Simulation summary

[r2SCAN] sodium nickel arsenide Na2NiAs2 (space group No. 63): net magnetization = 0.0 μB per atom
[r2SCAN] cesium mercury fluoride CsHgF3 (space group No. 123): calculated electronic band gap = 2.6 eV
[vdW-DF3-opt2] zinc beryllium sulfide ZnBeS2 (space group No. 156): cell volume per atom = 17 Å^3/atom
[HSE06] rubidium sodium phosphide Rb2NaP (space group No. 194): calculated electronic band gap = 0.9 eV
[rev-vdW-DF2] TlBiSeBr2 (space group P21/m): net magnetization = 0.0 μB per atom
[r2SCAN] β-TiLi2O3 (space group No. 15): cell volume per atom = 9 Å^3/atom [measured: volume 8.86 Å³/atom (diffraction)]
[Slack's formula on r2SCAN's elastic constants] SrCaSn (space group Pnma): lattice thermal conductivity estimated with the Slack equation at 300 K = 3.8 W m-1 K-1
[r2SCAN+rVV10] CsHgMnCl5 (space group Imma): calculated electronic band gap = 1.7 eV
[r2SCAN] ScZnSi (space group Pnma): cell volume per atom = 16 Å^3/atom
[r2SCAN+U] Sr4Fe4O11 (space group C2/m): formation energy per atom = -2.3 eV atom⁻¹
[PBE] rubidium aluminum oxide RbAlO2 (space group No. 92): net magnetization = 0.0 μB per atom
[r2SCAN] Ge2SeS (space group No. 11): ρ = 4.63 g/cc, decomposition energy (negative if stable) = 50 meV per atom, cohesive energy per atom = 3.53 eV atom⁻¹